We ran LDA on cubic V3CrPt12 (Im-3m) and found that its bulk modulus K is 292 GPa.
We ran HSE06 on PdAgTl2Cl6 (Fm-3m) and found that its density of states within about 0.4 eV of the Fermi energy is 0.232 states/eV per atom.
We ran PBEsol on the neutral Al vacancy (site 3 of 3) in monoclinic GaAlO3 (Cm) (cell size N_atoms = 30) and found that its net spin magnetic moment per cell is 3 μB and its largest atomic spin magnetic moment is 0.431 μB.
We ran HSEsol on Y3As2Bi (P-3m1) and found that its density of states within about 0.4 eV of the Fermi energy is 0.139 states/eV per atom.
We ran HSE06 on a thin (111)-oriented layer of TaRh3 (thickness of about 11 Å, with substitution of the outermost Rh by Zn) and found that its density of states within about 0.2 eV of the Fermi energy is 0.434 states/eV per atom.
We ran r2SCAN on PdInPb (Ima2) and found that its v_t (polycrystal) is 1.613 km/s and its θ_D^el is 193.0 K.
When monoclinic NbVCu4 (C2/m) is calculated with PBEsol (remark: doubtful: it relaxed to a cell whose proportions differ from the given one's by over 8%), the density of states within about 0.4 eV of the Fermi energy is 0.726 states/eV per atom and the ΔE_mix vs. Immm NbCu2 and Immm VCu2 is 3.911 meV atom⁻¹.
We ran PBEsol on the (110) facet of tetragonal MgSc5Ir4 (P4/mmm) (slab thickness = 4.4 Å) (remark: doubtful) and found that its density of states within about 0.2 eV of the Fermi energy is 0.679 states/eV per atom.
We ran r2SCAN on the (0001) facet of α-quartz SiO2 (P3_221) (slab thickness = 7.3 Å) and found that its CBM depth below vacuum is 4.45 eV. Experiment gives SiO2 (amorphous) an electron affinity of 0.9 eV (298 K).
We ran PBEsol on the (100) facet of tetragonal MgMnPd6 (I4mm) (slab thickness = 3.9 Å) and found that its density of states within about 0.2 eV of the Fermi energy is 0.780 states/eV per atom, its spin polarisation of the electronic states near the Fermi level is 13.46 % and its largest atomic spin magnetic moment is 4.019 μB.
When the (0001) facet of rhombohedral Nb3N2 (R-3c) (slab thickness = 10.3 Å) is calculated with HSE06, the calculated electronic band gap is 0.00 eV.
We ran PBEsol on trigonal Fr2KI3 (P-3m1) and found that its ΔE_f is -1.61 eV/atom.
When the (11-20) facet of trigonal NaFeO6I (P312) (slab thickness = 10.0 Å) is calculated with HISS, the CBM depth below vacuum is 7.49 eV.
When monoclinic Mg2Hg8S2Te7Se (Pm) is calculated with N12 (remark: doubtful: it includes the strain energy of another functional's geometry), the ΔE_mix vs. R3m MgHg4SSe4 and R3m MgHg4STe4 is -10.24 meV atom⁻¹.
When the (11-20) surface of Hf2PdNi3Al2 (P3m1) (8.2 Å film) is calculated with r2SCAN, the density of states within about 0.2 eV of the Fermi energy is 0.601 states/eV per atom.
When rhombohedral InAl4P3Sb2 (R3m) is calculated with SOGGA (remark: doubtful: it includes the strain energy of another functional's geometry), the ΔE_f is -0.18 eV/atom.
We ran LDA on the (010) facet of orthorhombic Sn2Si3C4Ge (Imm2) (slab thickness = 6.9 Å) and found that its work function is 5.00 eV.
When the (100) facet of tetragonal K2CdSiTe4 (I-42m) (slab thickness = 12.7 Å) is calculated with LDA, the calculated electronic band gap is 1.30 eV.
We ran MS-B86bl on the (110) surface of MgLaZnIn (F-43m) (12.8 Å film) (remark: doubtful: it includes the strain energy of another functional's geometry) and found that its specific surface energy is 0.78 J/m2.
When the (110) facet of tetragonal CrPd4 (I4/m) (slab thickness = 8.6 Å) is calculated with PBEsol (remark: not the ground state), the specific surface energy is 2.04 J/m2.
When rhombohedral BaNi3 (R-3m) is calculated with SevenNet-l3i5 (machine-learned potential) (remark: without LO-TO splitting), the ω_max(Γ) is 283 cm^-1.
When the (110) surface of Ni8Sb (I4/mmm) (10.6 Å film) is calculated with r2SCAN (remark: doubtful), the work function is 4.76 eV.
When the (110) facet of tetragonal Hf5Zn3 (P4/mmm) (slab thickness = 4.5 Å) is calculated with PBEsol, the specific surface energy is 1.97 J/m2.
We ran HSE06 on tetragonal Ni4CuAl3 (P4/mmm) and found that its density of states within about 0.2 eV of the Fermi energy is 0.327 states/eV per atom.
We ran r2SCAN on the (101) surface of FePt2 (I41/amd) (7.6 Å film) and found that its work function is 5.02 eV.
When tetragonal W2Ir9Pd (P4/mmm) is calculated with HSE06, the density of states within about 0.4 eV of the Fermi energy is 0.449 states/eV per atom.
We ran WC on vanadium incorporated on the In sublattice in A15 Nb3In (25% V doping) and found that its density of states within about 0.4 eV of the Fermi energy is 1.082 states/eV per atom.
When Ge incorporated on the O sublattice (site 1 of 3) in tetragonal Sr2SnO4 (P4_2/ncm) (1-in-16 replacement) is calculated with HSE06 (remark: doubtful), the calculated widest DOS gap near the Fermi level E_F is 1.100 eV, the net spin magnetic moment per cell is 0.500 μB and the largest atomic spin magnetic moment is 0.275 μB. Experimentally, undoped Sr2SnO4 (Cmce) has an optical gap of 4.6 eV (roughly, at an unstated temperature, by optical absorption).
When PuTe2 (P4/nmm) is calculated with PBEsol, the lattice constant a is 4.368 Å and the unit-cell parameter c is 8.703 Å.
We ran PET-OMat-S (machine-learned potential) on orthorhombic DyMoB4 (Pbam) and found that its average volume per atom is 10.6 A^3/atom.
When a (11-20) film of In2Ga2P3As (about 10 Å thick (on the ordered crystal's own axes), with Sb for the outermost As) is calculated with HISS, the CBM depth below vacuum is 3.53 eV.
We ran HSE06 on a neutral Al-on-P antisite (next to 3 Al and 1 Ga) in Ga2Al2NP3 (R3m) (32-atom cell, from the pure elements) (remark: doubtful: it includes the strain energy of another functional's geometry) and found that its energy of formation is 4.05 eV.